Calculated properties

DFT (PBE) predicts that a germanium dopant on an aluminum site (Ge_Al) in Al1 Pt3 in I4/mcm (sublattice concentration 1/8) has an a-axis length of 5.517 Å, a lattice parameter c of 7.954 Å, a mean dopant-site bond length (CN = 12) of 2.797 Å and a relative change in volume per atom of 0.421 %. DFT (LDA) gives a nitrogen dopant on an oxygen site (N_O) (next to 4 Y) in La1 O3 Y1 in P-3m1 (sublattice concentration 1/18) an a-axis length of 3.762 Å, a lattice parameter c of 11.67 Å, a mean dopant-site bond length (CN = 4) of 2.256 Å and a relative change in volume per atom of 0.568 %. PBE+D3(BJ) predicts that an antimony dopant on a tellurium site (Sb_Te) in Ga1 Se1 Te1 Tl1 in P-6m2 (sublattice concentration 1/8) has an a-axis length of 4.143 Å, a lattice parameter c of 16.49 Å, a mean dopant-site bond length (CN = 3) of 2.626 Å and a relative change in volume per atom of -0.804 %. DFT (PBEsol) gives a silicon dopant on a nitrogen site (Si_N) (site 6 of 7) in Al3 N7 Sc3 Y1 in R3m (14.3% Si doping) an a-axis length of 3.071 Å, a lattice parameter c of 58.10 Å, a mean dopant-site bond length (CN = 6) of 2.853 Å and a relative change in volume per atom of 8.914 %. r2SCAN+D3(BJ) predicts that Ta substituting for Nb in NbOI2 in C2 (12.5% Ta) has an a-axis length of 15.43 Å, a lattice parameter b of 3.889 Å, a lattice parameter c of 7.525 Å, a mean dopant-site bond length (CN = 2) of 1.942 Å and a relative change in volume per atom of -0.191 %. DFT (PBE) predicts that Hg substituting for In in AgInOSe in I212121 (25% Hg) has an a-axis length of 5.268 Å, a lattice parameter b of 6.008 Å, a lattice parameter c of 10.97 Å, a mean dopant-site bond length (CN = 2) of 2.357 Å and a relative change in volume per atom of -0.130 %. DFT (PBE) gives a mercury dopant on a cadmium site (Hg_Cd) in cubic perovskite CsCdF₃ (sublattice concentration 1/8) an a-axis length of 4.563 Å, a mean dopant-site bond length (CN = 6) of 2.332 Å and a relative change in volume per atom of 1.058 %. DFT (PBEsol) gives Mg1 O6 V2 in C2/m an a-axis length of 9.872 Å, a lattice parameter b of 3.460 Å, a lattice parameter c of 7.001 Å, a mass per unit volume of 3.116 g/cm3, an average distance from each atom to its closest neighbor of 1.737 Å and a β (conventional cell) of 98.07 deg. Experiment gives it a = 9.279, b = 3.502, c = 6.731 Å (powder, X-ray diffraction, on the paper's own axes). DFT (r2SCAN) gives a phosphorus dopant on a carbon site (P_C) (site 2 of 4) in C4 Nb1 Si3 in P3m1 (sublattice concentration 1/16) an a-axis length of 3.136 Å, a lattice parameter c of 10.92 Å, a mean dopant-site bond length (CN = 4) of 2.330 Å and a relative change in volume per atom of 2.460 %. DFT (PBEsol) gives a zinc dopant on a gallium site (Zn_Ga) (3-fold site) in C1 Ga2 S1 in Cm (1 in every 16, with +3.6% equibiaxial strain parallel to (10-10) in the ordered crystal's frame) an a-axis length of 5.937 Å, a lattice parameter b of 3.625 Å, a lattice parameter c of 6.355 Å, a mean dopant-site bond length (CN = 3) of 2.079 Å and a relative change in volume per atom of -0.536 %. DFT (PBE) predicts that Nb1 O4 Y1 in P2/c has an a-axis length of 5.119 Å, a lattice parameter b of 5.474 Å, a lattice parameter c of 5.327 Å, a mass per unit volume of 5.498 g/cm3, an average distance from each atom to its closest neighbor of 1.971 Å and a β (conventional cell) of 95.90 deg. In experiments on Nb1 O4 Y1 (C2/c), the density is 5.52 g/cm³. DFT (LDA) predicts that Co3 Fe4 Pd1 in Im-3m has an a-axis length of 5.648 Å. DFT (PBEsol) gives As1 Ga1 In2 N2 in Imm2 an a-axis length of 3.527 Å, a lattice parameter b of 3.741 Å, a lattice parameter c of 15.93 Å, a mass per unit volume of 6.357 g/cm3, an average distance from each atom to its closest neighbor of 2.164 Å and a shortest interatomic distance d_min of 2.032 Å. DFT (PBEsol) gives FeCoSi2 in P21 an a-axis length of 4.418 Å, a lattice parameter b of 4.418 Å, a lattice parameter c of 4.422 Å, a mass per unit volume of 6.578 g/cm3, an average distance from each atom to its closest neighbor of 2.283 Å and a β (conventional cell) of 90.27 deg. DFT (r2SCAN) predicts that a vanadium dopant on a titanium site (site 1 of 2) in N5 Ti3 Zr2 in R-3m (sublattice concentration 1/12) has an a-axis length of 3.094 Å, a lattice parameter c of 37.89 Å, a mean dopant-site bond length (CN = 6) of 2.148 Å and a relative change in volume per atom of -0.423 %. DFT (PBEsol) gives a tin dopant on a gallium site (Sn_Ga) in stannite-type CuZn₂GaS₄ (sublattice concentration 1/4) an a-axis length of 5.357 Å, a lattice parameter c of 10.72 Å, a mean dopant-site bond length (CN = 4) of 2.555 Å and a relative change in volume per atom of 2.540 %. DFT (PBEsol) gives N1 Na1 Sn1 in P6₃mc an a-axis length of 3.321 Å, a lattice parameter c of 10.88 Å, a mass per unit volume of 4.975 g/cm3, an average distance from each atom to its closest neighbor of 2.295 Å and a shortest interatomic distance d_min of 2.199 Å. Measurements on it find a = 3.331, c = 10.892 Å (220 K, diffraction). PBE+D3(BJ) predicts that a scandium dopant on a tin site (Sc_Sn) in Mo1 S4 Sn1 in P-6m2 (biaxial ε_∥ = -2% on (0001), doping level 1/4) has an a-axis length of 3.300 Å, a lattice parameter c of 12.08 Å, a mean dopant-site bond length (CN = 6) of 2.512 Å and a relative change in volume per atom of 1.008 %. DFT (PBE) gives Al5 As4 P1 in R3m an a-axis length of 4.022 Å, a lattice parameter c of 49.25 Å, a mass per unit volume of 3.362 g/cm3, an average distance from each atom to its closest neighbor of 2.450 Å and a shortest interatomic distance d_min of 2.388 Å. DFT (PBEsol) predicts that Ge2 N4 Si1 in Pm has an a-axis length of 7.934 Å, a lattice parameter b of 3.038 Å and a lattice parameter c of 7.949 Å. rVV10 gives 1T-SnS₂ an a-axis length of 3.742 Å, a lattice parameter c of 5.836 Å, a mass per unit volume of 4.290 g/cm3, an average distance from each atom to its closest neighbor of 2.624 Å and a mean interlayer spacing ⟨d⟩ of 5.836 Å. In experiments on it, a = 3.62, c = 5.85 Å (CdI2 type) and the density is 4.5 g/cm³ (berndtite, synthetic). DFT (PBEsol) gives Mg2 O3 Zn1 in P-3m1 an a-axis length of 2.997 Å, a lattice parameter c of 7.308 Å, a mass per unit volume of 4.732 g/cm3, an average distance from each atom to its closest neighbor of 2.107 Å and an average distance between Mg and its 6 nearest neighbours of 2.106 Å. DFT (PBE) predicts that rock-salt RbF in Fm-3m has an a-axis length of 5.743 Å. In the lab, it shows a = 5.652 Å (fcc, 298 K). DFT (PBEsol) predicts that WC-type VN has an a-axis length of 2.712 Å, a lattice parameter c of 2.624 Å, a mass per unit volume of 6.453 g/cm3, an average distance from each atom to its closest neighbor of 2.043 Å and a shortest interatomic distance d_min of 2.043 Å. Experimentally, VN (Fm-3m) has a density of 6.13 g/cm³ (298 K). r2SCAN+D3(BJ) gives Hf2ZrSe4Te2 in P3m1 an a-axis length of 3.815 Å and a lattice parameter c of 19.20 Å. DFT (PBE) gives a nickel dopant on a copper site (Ni_Cu) in 2H-CuGaO₂ (sublattice concentration 1/8) an a-axis length of 3.010 Å, a lattice parameter c of 11.56 Å, a mean dopant-site bond length (CN = 2) of 1.877 Å and a relative change in volume per atom of -0.269 %. DFT (PBEsol) predicts that Al10 Mn1 Ta1 in P312 has an a-axis length of 4.875 Å and a lattice parameter c of 8.777 Å. DFT (PBEsol) gives Al1 N6 Sc5 in P2/m an a-axis length of 5.413 Å, a lattice parameter b of 3.120 Å, a lattice parameter c of 7.637 Å and a β (conventional cell) of 90.31 deg. DFT (PBEsol) predicts that In1 N1 in Cmc2₁ (-2.25% biaxial strain in the (11-20) plane) has an a-axis length of 3.602 Å, a lattice parameter b of 5.992 Å and a lattice parameter c of 5.588 Å. DFT (PBEsol) gives Sn substituting for Nb in TiNbCo4 in F-43m (1 in 4) an a-axis length of 6.610 Å, a mean dopant-site bond length (CN = 16) of 2.802 Å and a relative change in volume per atom of 0.918 %. DFT (r2SCAN) gives a germanium dopant on a tin site (Ge_Sn) in A15 Zr₃Sn (12.5% Ge doping) an a-axis length of 5.616 Å, a mean dopant-site bond length (CN = 12) of 3.076 Å and a relative change in volume per atom of -1.105 %. PBE+D3(BJ) predicts that a gallium dopant on a tungsten site (Ga_W) (site 2 of 2) in Mo1 Nb1 Se8 W2 in Pmm2 (sublattice concentration 1/4) has an a-axis length of 3.383 Å, a lattice parameter b of 12.71 Å, a lattice parameter c of 5.725 Å, a mean dopant-site bond length (CN = 6) of 2.618 Å and a relative change in volume per atom of 2.132 %.